LiH2AsO4 in C2/m, No. 12 by HSE06 -> theoretical Eg (direct) 4.98 eV
Tl2Sr3O4 in P-3m1 by r2SCAN+rVV10 -> K0 52 GPa
Zr2Co2Ga3Al7 in Cmm2, No. 35 by r2SCAN -> shear modulus G 82 GPa, elastic modulus 201 GPa
Ba2Ta2O7 in I4/mmm, No. 139 by r2SCAN+rVV10 -> shear modulus G 62 GPa, elastic modulus 165 GPa
CrCo31Si15B in Pm by r2SCAN -> volume per atom 10 Å³/atom
LiTa6Nb12C15S6 in P31m, No. 157 by r2SCAN -> D_calc 8.26 g/cm3, atomisation energy per atom 7.29 eV/atom, electronic DOS g(EF) 0.151 per eV per atom
CaRuSb in P4/nmm, No. 129 by r2SCAN -> formation energy per atom -0.6 eV/atom
TiNiPd2 in Cmcm, No. 63 by r2SCAN -> volume per atom 14 Å³/atom
Li5Ga4Al11O10N10 in Pmc21 by G0W0 from r2SCAN -> theoretical smallest vertical QP gap minus fundamental QP gap (G₀W₀ without e–h interaction) 0.00 eV
TlVO3 in P21/m, No. 11 by r2SCAN+rVV10 -> K0 35 GPa
Pb7Al16CrSe16S16 in P2, No. 3 by HSEsol -> volume per atom 24 Å³/atom
Y2SnTe in R-3m by r2SCAN -> volume per atom 30 Å³/atom
CdSc5N5 in P4/mmm, No. 123, (001) slab by r2SCAN -> surface energy σ 0.4 J m⁻²
SrLaAsTe in R3m, No. 160 by HSE06+D3 -> volume per atom 32 Å³/atom
Bi2Al4O9 in Pbam by r2SCAN -> energy of the self-trapped electron level below the conduction band edge 1.19 eV, self-trapping energy EST for electrons 0.15 eV
BiInO3 in P-3, No. 147 by vdW-DF3-opt2 -> volume per atom 14 Å³/atom; vs expt.: BiInO3 (Pna21): volume 13.99 Å³/atom (diffraction)
KHf2Se4 in P21/m, No. 11 by r2SCAN+rVV10 -> net spin moment 0.0 μB per atom
KLa3NiPtTe3 in P-3m1, No. 164 by r2SCAN+D4 -> D_calc 6.48 g/cm3, energy above the convex hull of competing phases 76 meV per atom, electronic DOS g(EF) 0.43 per eV per atom
La2InAlO6 in P21/c, No. 14 by r2SCAN -> net spin moment 0.0 μB per atom
LuMo(PO4)3 in P21/c by r2SCAN -> volume per atom 14 Å³/atom
ZrIrPt2 in P4/mmm, No. 123, (212) slab by r2SCAN -> E_vac − EF 4.5 eV
Sr2La2CoFeO8 in Amm2, No. 38 by HSE06 (on a learned potential's structures, which DFT didn't relax again where its forces were small, with any size correction from that potential's own relaxations, and in HSE06's lattice) (remark: here with no correction for the supercell's size) -> HSE06 migration energy for vacancy-mediated O diffusion along the most favorable pathway 0.67 eV
K2SiAs2 in Ibam, No. 72 by r2SCAN -> electronic dielectric permittivity εel (r2SCAN meta-GGA) 5.62
Ta3Au2C2 in R-3m, No. 166 by r2SCAN -> D_calc 16.11 g/cm3, energy above the convex hull of competing phases 18 meV per atom, atomisation energy per atom 7.05 eV/atom, electronic DOS g(EF) 0.52 per eV per atom